Benchmark for C2H4N4O (P21/c)

Volume: calculated: r²SCAN+rVV10 9.37 Å³/atom | lab: 10.02 Å³/atom (100 K, diffraction)